Simulation summary

With r²SCAN, we obtain for Hg3ZnMg2Se3Te3 (space group Cm) a volume of 30.3 Å³/atom.

With HSE06, we obtain for L12 Ni3Co (space group Pm-3m) a volume of 11.1 Å³/atom.

Calculations on ZrRhCuSi2 (space group I-4m2) with PET-OMat-S (machine-learned potential) yield a volume of 15.0 Å³/atom.

Calculations on MgCa2NAs (space group P4/mmm) with r2SCAN0+SOC yield a volume of 19.0 Å³/atom.

Calculations on the calcium yttrium selenide Ca2YSe3 (space group C2/m) with HSE06 yield a volume of 25.1 Å³/atom.

Calculations on the barium palladium arsenide BaPdAs2 (space group Cmcm) with r²SCAN yield a volume of 23.6 Å³/atom.

With PET-OMat-S (machine-learned potential), we obtain for CoFe3Cu intermetallic (space group P2/m) a volume of 11.6 Å³/atom.

Calculations on Rh3PtAl4 intermetallic (space group Pmmm) with HSE12 yield a volume of 13.4 Å³/atom.

With r²SCAN, we obtain for NiAgCu2 (space group I-4m2) a volume of 12.6 Å³/atom.

Calculations on Pt2Ti2GeSi (space group R3m) with r2SCAN+rVV10 yield a volume of 17.1 Å³/atom.

With PET-OMAD-S+D3(BJ) (machine-learned potential), we obtain for GaBNAs (space group P-6m2) (-1% biaxial strain in the (0001) plane) (remark: doubtful: it relaxed to a cell whose proportions differ from the given one's by over 8%) a volume of 14.9 Å³/atom.

With LDA, we obtain for ScCN2F (space group Cmcm) a volume of 9.7 Å³/atom.

Calculations on Ga4InN2As3 (space group R3m) with r2SCAN+D3(BJ) yield a volume of 18.7 Å³/atom.

With PBEsol, we obtain for La2ZnSn intermetallic (space group Pmm2) (remark: doubtful: two programs disagree under PBEsol) a volume of 27.5 Å³/atom.

With r²SCAN, we obtain for the calcium magnesium telluride Ca4MgTe5 (space group R-3m) a volume of 31.2 Å³/atom.

With PBE0+SOC, we obtain for stannite Cu2HgSiTe4 (space group I-42m) a volume of 28.1 Å³/atom.

Calculations on Zn3Rh3Ir3V2Ta (space group Imm2) with MACE-MPA-0 (machine-learned potential) yield a volume of 14.2 Å³/atom.

With HSE06, we obtain for TaHf3CN3 (space group P4/mmm) a volume of 11.4 Å³/atom.

With r2SCAN+SOC, we obtain for Ti5HfC3N3 (space group P4mm) a volume of 10.2 Å³/atom.

With HSE06+D3(BJ), we obtain for HfSn2S6 (space group R-3) a volume of 21.9 Å³/atom.

With PBEsol, we obtain for NbZn2Al (space group P4/mmm) a volume of 14.8 Å³/atom.

Calculations on the copper mercury gallium selenide CuHg2GaSe4 (space group I-4) with PBEsol yield a volume of 24.9 Å³/atom.

Calculations on the sodium aluminum silicide NaAlSi (space group P-6m2) with GAM yield a volume of 24.3 Å³/atom. Experiment gives NaAlSi (P4/nmm) a volume of 21.03 Å³/atom (diffraction).

With PBEsol, we obtain for cubic Li3Sb a volume of 17.2 Å³/atom. Measurements on it find a volume of 17.75 Å³/atom (diffraction).

With LDA, we obtain for CaPS3 (space group R-3) a volume of 22.0 Å³/atom.

Calculations on Ta2W4Mo intermetallic (space group R-3m) (+0.8% uniaxial strain along [0001]) with HSE06 yield a volume of 16.3 Å³/atom.

With r²SCAN, we obtain for the rubidium magnesium thallium fluoride RbMgTlF4 (space group I4mm) (+2.4% biaxial strain in the (001) plane) a volume of 16.8 Å³/atom.

Calculations on Na6S2Se (space group I4/mmm) with PBEsol yield a volume of 23.9 Å³/atom.

Calculations on Tl2LaAcSeS3 (space group Pm) with MACE-MPA-0 (machine-learned potential) yield a volume of 31.7 Å³/atom.

Calculations on Cr2Ba2OSe2F2 (space group I4/mmm) with PBEsol (remark: not the ground state) yield a volume of 18.4 Å³/atom.

Calculations on the rubidium actinium bismuth sulfide Rb2AcBiS4 (space group P2/m) (at 2 GPa) with r2SCAN+SOC yield a volume of 29.6 Å³/atom.

Calculations on Ru2Co intermetallic (space group P6_3/mmc) with optPBE-vdW yield a volume of 13.0 Å³/atom.